Simulation summary

SrMg2Ti2O7 [Imm2], neutral point defect Mg_Ti, relative to the pure elements, supercell of 24 atoms by SevenNet-l3i5 (machine-learned potential) => formation enthalpy 5.82 eV
(100)-oriented indium arsenate surface [I41/amd], thickness t = 10.3 Å by r²SCAN => surface energy per unit area 0.59 J m⁻²
HfZr2TaSe8 [P2/m], neutral Hf-on-Zr antisite (site 2 of 2), 24-atom cell by HSE => density of states N(E) averaged over approximately EF ± 0.4 eV 0.241 states/eV per atom
Nb4GaC3 [P63/mmc] by vdW-DF-C09 => density of states N(E) averaged over approximately EF ± 0.4 eV 0.299 states/eV per atom
MnFe6Ga6 [Immm], neutral point defect Mn_Ga (6-fold site), 26-atom host supercell by GGA-PBEsol => average outward relaxation of the first-neighbor shell around the defect 0.016 Å, maximum host-atom displacement 0.308 Å
Na2Cd2AsP [P-4m2] by GGA-PBEsol => mass per unit volume 4.728 g/cc, average nearest-neighbor distance ⟨dNN⟩ 2.767 Å, mean separation ⟨d⟩ between arsenic and its 8 closest neighbors 2.798 Å, mean separation ⟨d⟩ between phosphorus and its 8 closest neighbors 2.762 Å
(010)-oriented InGa4P4As surface [Cm], thickness t = 7.9 Å by HSE => surface energy per unit area 0.74 J m⁻²
ScIn3C2S2 [R-3m] by GGA-PBEsol => density of states N(E) averaged over approximately EF ± 0.4 eV 0.258 states/eV per atom, enthalpy of mixing ΔH_mix from the R-3m end members Sc2CS and In2CS 32.30 meV/atom
(100)-oriented ZrNbNO3 surface [P21], thickness t = 5.0 Å by HISS (remark: doubtful: it includes the strain energy of another functional's geometry) => surface energy per unit area 1.28 J m⁻²
Sc3Rh [Pnma] by SOGGA => density of states N(E) averaged over approximately EF ± 0.4 eV 1.048 states/eV per atom
LaFeSn3 [I4mm] by GGA-PBEsol => elastic stiffness constant C33 122.3 GPa, elastic stiffness constant C44 28.24 GPa, ν_VRH 0.303, polycrystalline longitudinal sound velocity 4.103 km s⁻¹, transverse elastic wave velocity in the polycrystal 2.182 km s⁻¹, Debye temperature ΘD from the average sound velocity 254.3 K
Sn3PtS7Te [R3m], point defect Al_Sn, on 1 of 6 sublattice sites by r²SCAN => ΔE_sub -1.00 eV
(100)-oriented TiPd2Sn surface [I4/mmm], thickness t = 8.5 Å by TM (remark: doubtful: it includes the strain energy of another functional's geometry) => surface energy per unit area 1.89 J m⁻²
Hf5ZrCu10 [I4mm] by MACE-MPA-0 (machine-learned potential) => formation energy per atom -0.12 eV atom⁻¹
ZrPtSi [P63mc], point defect Fe_Pt, on 1 of 12 sublattice sites by HSE => ΔE_sub 2.69 eV
CrP2 [C2/m], (100) surface, 7.1 Å film by GGA-PBEsol => density of states N(E) averaged over approximately EF ± 0.2 eV 0.566 states/eV per atom
ordered PtS1.6Se0.4 [P-3m1], point defect P_S (site 1 of 4), on 1 of 24 sublattice sites by HSE06+D3(BJ) => calculated largest gap near EF 0.218 eV, calculated highest occupied to lowest unoccupied eigenvalue gap 0.000 eV
ordered Hf0.5Zr0.5C [P3m1], point defect Ta_Zr (site 2 of 3), on 1 of 9 sublattice sites by OFR2 => density of states N(E) averaged over approximately EF ± 0.4 eV 0.152 states/eV per atom
Cd2Zn2Se3Te [R3m] by r²SCAN => V/N 27.2 Å^3/atom
Ti5Al2C2N [R-3m], neutral point defect O_i, 40-atom host supercell by r2SCAN+D3(BJ)-ATM => density of states N(E) averaged over approximately EF ± 0.4 eV 0.358 states/eV per atom
Na5H4F [R-3m], neutral H interstitial, 30-atom cell by LDA (remark: doubtful) => total magnetization of the cell 0.250 μ_B, largest on-site spin moment 0.056 μ_B
CuAu-type NbIr, point defect Ag_Nb, on 1 of 16 sublattice sites by LDA (remark: doubtful: it includes the strain energy of another functional's geometry) => ΔE_sub 1.72 eV
YPd2Ga, (100) film, thickness of about 7 Å, with substitution of the outermost Ga by Al by HSE => density of states N(E) averaged over approximately EF ± 0.2 eV 0.536 states/eV per atom
In2TeSe [R-3m] by GGA-PBEsol => density of states N(E) averaged over approximately EF ± 0.2 eV 0.470 states/eV per atom, average Fermi velocity 8.263 10⁵ m/s
Ba2TiSe4, (100) film, roughly 7 angstroms thick, using the ordered phase's crystallographic axes by r²SCAN (remark: doubtful: the smearing may have much effect on the result) => E_vac − E_VBM 4.26 eV
SrRuAgP [P4/nmm] by r²SCAN => density of states N(E) averaged over approximately EF ± 0.4 eV 0.381 states/eV per atom
(100)-oriented In3P2As surface [Pmn21], thickness t = 4.2 Å by HSE => average nearest-neighbor distance ⟨dNN⟩ 2.507 Å, film thickness t from the outermost nuclear positions 2.809 Å, minimum interatomic distance 2.483 Å
K2CdSnS4 [C2], neutral S vacancy (site 1 of 2), 32-atom cell by HSE => calculated largest gap near EF 2.646 eV, calculated highest occupied to lowest unoccupied eigenvalue gap 2.646 eV; vs experimental value: undoped K2CdSnS4 (monoclinic): band gap 2.2 eV
(110)-oriented RbAlS2 surface [Ama2], thickness t = 7.8 Å by r²SCAN => average nearest-neighbor distance ⟨dNN⟩ 2.434 Å, film thickness t from the outermost nuclear positions 7.053 Å, minimum interatomic distance 2.071 Å
trigonal lithium niobate, point defect In_Li, on 1 of 8 sublattice sites by TM (remark: doubtful: the moment doesn't fit the electron count, so bands are partly filled on this k-mesh) => total magnetization of the cell 0.741 μ_B, largest on-site spin moment 0.140 μ_B
(10-11)-oriented V5Co8 surface [R-3m], thickness t = 3.9 Å by PBEsol+DMFT => calculated energy band gap 0.00 eV
Zn3Ta2O8 [C2/c] by HSE => calculated largest gap near EF 5.464 eV, calculated highest occupied to lowest unoccupied eigenvalue gap 5.464 eV; vs experimental value: band gap 4.5 eV (powder, UV-Vis diffuse reflectance)